crystal	space group	system	theory	remark	result	measured
In2Al3As4Sb	R3m	(11-20) surface, 8.4 Å film	LDA	doubtful: it includes the strain energy of another functional's geometry	E_surf 0.72 J/m²	-
fcc Cu	-	neutral lattice vacancy, calculated in a cell of 27 atoms	PBEsol	-	average displacement of first-nearest-neighbor atoms away from the defect site -0.026 Å; maximum atomic displacement in the host lattice 0.026 Å	-
SiC	Cm	neutral vacancy on the Si sublattice (site 5 of 5), calculated in a cell of 30 atoms	GFN1-xTB (tight binding)	-	near-Fermi-level density of states (DOS, window half-width ≈ 0.4 eV) 0.076 states/eV per atom	-
CdGa₂O₄ spinel	-	neutral vacancy on the Ga sublattice, calculated in a cell of 28 atoms	PBEsol	-	total spin moment ms of the cell 2.999 μB; largest on-site spin moment 0.358 μB	-
Zr₂NbMoC₄	C2/m	(010) surface, 6.4 Å slab	r2SCAN	-	near-Fermi-level density of states (DOS, window half-width ≈ 0.2 eV) 0.388 states/eV per atom	-
GaAl₂	C2/m	(100) surface, 21.0 Å slab	LDA	doubtful	near-Fermi-level density of states (DOS, window half-width ≈ 0.2 eV) 0.381 states/eV per atom	-
Sn₂GeSiO₈	P2/m	-	MACE-MPA-0 (machine-learned potential)	-	G_Hill 113.2 GPa; Young's modulus (Voigt–Reuss–Hill average) 286.5 GPa; largest normal-mode wavenumber at the simulation cell's Brillouin-zone center 797.0 cm-1; VRH Poisson's ratio 0.266; polycrystalline longitudinal elastic wave velocity vl 7.659 km/s; transverse sound velocity vt of the polycrystalline aggregate 4.327 km/s	-
HfO₂	Pca2₁	-	PET-MAD-S 1.6 (machine-learned potential)	-	volume per atom 11.1 A^3/atom	HfO2 (P21/c): volume 11.53 Å³/atom (diffraction)
CuGaTe2	R-3m	-	RPBE	-	near-Fermi-level density of states (DOS, window half-width ≈ 0.2 eV) 0.611 states/eV per atom; average band velocity magnitude at EF 6.888 10⁵ m/s	-
Hf3ZrN4Cl4	Cm	-	optB88-vdW	doubtful: it includes the strain energy of another functional's geometry	formation energy -2.22 eV per atom	-
NbAl	P-6m2	(11-20) surface, 7.3 Å film	PBE	-	average nearest-neighbor distance ⟨dNN⟩ 2.763 Å; geometric slab thickness excluding atomic radii 5.639 Å; shortest interatomic distance d_min 2.709 Å	-
Co₂NiSi₆	Immm	(100) surface, 3.8 Å slab	SevenNet-0 (machine-learned potential)	-	E_surf 1.13 J/m²	-
YAlInN₃	P3m1	(11-20) surface, 8.1 Å slab	r2SCAN0	-	valence band maximum below the vacuum level 4.85 eV	-
NbMoS₄	P-6m2	N substituting for S (next to 3 Nb), biaxial ε∥ = +3% on (0001), 6.25% N	PBE+D3(BJ)	doubtful	near-Fermi-level density of states (DOS, window half-width ≈ 0.4 eV) 0.371 states/eV per atom	-
FeCu4Al5	P4/mmm	(101) surface, 5.7 Å film	LDA	doubtful	workfunction 4.39 eV	-
InAlAsSb	R3m	(11-20) surface, 8.6 Å film	PBE	-	valence band maximum below the vacuum level 4.90 eV	-
BaPb₂Zn₃O₆	C2	-	PBEsol	-	harmonic average of the effective mass of holes over crystal directions 1.526 mₑ	-
MoAlB	C2/c	Zn substituting for Al, 1 of 10 replaced	PBEsol	-	near-Fermi-level density of states (DOS, window half-width ≈ 0.4 eV) 0.223 states/eV per atom	-
Be₂YTaSi₂	P-3m1	(11-20) surface, 5.6 Å slab	PBEsol	-	E_surf 1.91 J/m²	-
Co4Al3Ga	Im-3m	-	PBE	-	crystal density 6.866 g/cm^3; average nearest-neighbor distance ⟨dNN⟩ 2.476 Å; lattice parameter a 5.717 Å; mean Ga–neighbor distance (8 nearest neighbors) 2.476 Å; mean Al–neighbor distance (8 nearest neighbors) 2.476 Å	-
AlInGa6N8	P1	-	HSE03	-	calculated energy gap 2.71 eV	-
GeSb₂STe₃	-	sheet	PBE	doubtful	E_vac − E_CBM 4.63 eV	-
SrCa₃Cd₄Br₁₆	-	sheet	LDA	-	E_vac − E_CBM 4.54 eV	-
BeSnP₂	-	(110) film, ~10 Å thick, indexed on the ordered crystal's axes, outermost P replaced by Sb	PBEsol	-	E_vac − E_CBM 4.21 eV	-